Simulation summary

We ran rSCAN on Ag3In in P-3m1, No. 164 (remark: doubtful: it includes the strain energy of another functional's geometry) and found that its enthalpy of formation is 0.04 eV atom⁻¹.
When NbW2CN2 in P-6m2, No. 187 (uniaxial ε_[0001] = +2.4%, ε_⊥ = 0) is calculated with PET-OMAD-S (machine-learned potential), the ΔE vs. the undeformed cell is 12.54 meV/atom and the uniaxial stress (tension positive) is 15.68 GPa.
When ZrWN2 in Pmm2, No. 25 is calculated with PET-OMat-S (machine-learned potential) (remark: without LO-TO splitting), the maximum zone-center phonon frequency (no LO-TO splitting) is 563 cm⁻¹.
We ran PBE+D3(BJ) on SnGeS4 in P2/m (+6.75% shear strain between [010] and [001]) and found that its average nearest-neighbor distance is 2.432 angstrom, its min. Sn–1NN distance is 2.510 angstrom and its longest center-to-vertex distance in the Sn coordination polyhedron is 2.603 angstrom.
When AuCuSn2 in P-3m1, No. 164 ([1-100] axis strained uniaxially by -4.5%) is calculated with PET-MAD-S 1.6 (machine-learned potential), the ΔE vs. the undeformed cell is 8.214 meV/atom and the uniaxial stress (tension positive) is -2.960 GPa.
We ran SevenNet-0+D3(BJ) (machine-learned potential) on MgB2F8 in P-3m1, No. 164 and found that its Hill shear modulus is 19.91 GPa, its aggregate Young's modulus Y (VRH) is 48.01 GPa, its elastic tensor component C11 is 93.17 GPa, its elastic tensor component C12 is 30.47 GPa, its elastic tensor component C13 is 18.00 GPa and its elastic tensor component C33 is 16.97 GPa.
We ran r²SCAN+D3(BJ) on Mg4NSbCl2 in I-4m2 and found that its electron effective mass m* is 0.23 m₀.
We ran DFT (PBEsol) on W3MoSi8 in C2/m, No. 12 (+3% (001) biaxial strain) and found that its average DOS within approximately ±0.4 eV of the Fermi level is 0.141 states/eV per atom, its ΔE vs. the undeformed cell is 36.99 meV/atom and its average in-plane stress (tensile positive) is 13.98 GPa.
When ZrTi3Si4 in Pm, No. 6 (+1.5% (001) biaxial strain) is calculated with PET-OMat-S (machine-learned potential), the ΔE vs. the undeformed cell is 5.731 meV/atom and the average in-plane stress (tensile positive) is 3.813 GPa.
When Pb2HfZrO6 in P4/mmm, No. 123 (at a pressure of 4 GPa) is calculated with DFT (PBE), the a-axis lattice constant is 4.137 angstrom, the lattice constant c is 8.276 angstrom, the density is 9.146 g/cm³, the average nearest-neighbor distance is 2.235 angstrom, the min. O–1NN distance is 2.056 angstrom and the longest center-to-vertex distance in the O coordination polyhedron is 2.082 angstrom.
We ran DFT (r2SCAN) on zirconium monosulfide in P6_3/mmc, No. 194 (remark: doubtful) and found that its average Fermi velocity is 3.738 10⁵ m/s.
We ran rSCAN on VNiAg in Imm2 and found that its DOS at the Fermi level is 0.702 states/eV per atom and its average Fermi velocity is 3.299 10⁵ m/s.
In experiments on unstrained Si3N4 (P63/m), the volume is 10.40 Å³/atom (295 K, diffraction). When γ-Si3N4 in Fd-3m (+1% biaxial strain in the (001) plane) is calculated with GFN1-xTB (tight binding), the mean atomic volume is 9.1 Å3/atom.
We ran PET-OMat-S+D3(BJ) (machine-learned potential) on Sc3InAl3N7 in I4mm, No. 107 (strained +2.25% in shear between [110] and [001]) and found that its ΔE vs. the undeformed cell is 2.545 meV/atom and its shear stress τ is 3.614 GPa.
When FeCo2F9 in P1, No. 1 is calculated with PBE+U, the mean atomic volume is 13.2 Å3/atom.
Measurements on WO3 (P21/c) find a volume of 13.24 Å³/atom (diffraction). We ran PET-OMAD-S (machine-learned potential) on tungstia in P-42_1m, No. 113 and found that its mean atomic volume is 13.9 Å3/atom.